First-principles data

SiO2 (C2), neutral O vacancy (site 1 of 5), 24-atom cell, O-rich
functional: SevenNet-0 (machine-learned potential)
ΔE_f: 5.70 eV

vacancy-ordered double perovskite rubidium hexabromostannate (Fm-3m, no. 225), (111) surface plane, 12.3 Å thick layer
functional: PW91
remark: doubtful: it includes the strain energy of another functional's geometry
surface formation energy: 0.10 J/m²

W3GeSi5 (Fmm2, no. 42), vanadium replacing W (next to 1 Ge and 9 Si), substituted fraction x = 1/9
functional: DFT (PBE)
remark: doubtful: it includes the strain energy of another functional's geometry
substitution energy E_sub: -0.38 eV

Al2InP2As (Cm, no. 8)
functional: DFT (PBE)
remark: doubtful
conduction-band effective mass: 0.35 m_e

ordered Ge0.5Si0.5O2 (P21, no. 4), (001) surface plane, 21.4 Å thick layer
functional: PBE0@PBE
calculated smallest direct gap: 5.257 eV

Ti3Al (P63/mmc)
functional: DFT (PBEsol)
atomic volume: 16.1 Å³/atom
experiment: volume 16.72 Å³/atom (300 K, diffraction)

Sb2S3 (R-3m), sheet, 2 layers
functional: HSE06 hybrid DFT
calculated electronic band gap: 0.85 eV
experiment: bulk Sb2S3 (orthorhombic, Pnma): band gap 1.7 eV (300 K)

2H-aluminum nitride, (10-10) surface plane, 16.2 Å thick layer
functional: SCAN
ionization potential (IP): 5.88 eV
experiment: AlN (P63mc): ionisation energy 9.5 eV (air-exposed epitaxial film, unchanged after sputter and anneal, synchrotron ARUPS)

ordered Mg0.8Zn0.2O (Immm, no. 71), In replacing Zn, substituted fraction x = 1/5
functional: DFT (PBEsol)
lattice constant a: 3.013 Å
b lattice parameter: 4.254 Å
lattice constant c: 15.09 Å
⟨d⟩ from the doped site to its 6 NNs: 2.208 Å
lattice volume change on a per-atom basis: 2.714 %

HfTiS4 (P-3m1), neutral Hf interstitial, 24-atom cell
functional: LAK
calculated largest spacing between adjacent energy levels near the Fermi level: 0.381 eV
calculated ε(lowest unoccupied) − ε(highest occupied): 0.000 eV

Si2CGe (Cm)
functional: DFT (PBE)
DOS within ~0.4 eV of E_F: 0.115 states/eV per atom

aluminum phosphide, thin (110)-oriented layer, t ≈ 8 Å, outermost P atoms replaced with As
functional: HSE06 hybrid DFT
calculated electronic band gap: 1.89 eV

ordered KBr0.5Cl0.5 (P4/mmm, no. 123), neutral Cl vacancy, vs. pure elements, 32 atoms/cell
functional: r2SCAN meta-GGA
ΔE_f: 4.84 eV

zinc-blende gallium bismuthide, (110) surface plane, 13.4 Å thick layer
functional: PBE+D3(BJ)
E_vac − E_F: 4.04 eV

W14TaMo (I-42m, no. 121)
functional: LAK
calculated electronic band gap: 0.00 eV

theta-aluminum oxide, (100) surface plane, 11.6 Å thick layer
functional: DFT (PBEsol)
electron affinity: 2.86 eV
experiment: Al2O3 (phase not stated): electron affinity 1.92 eV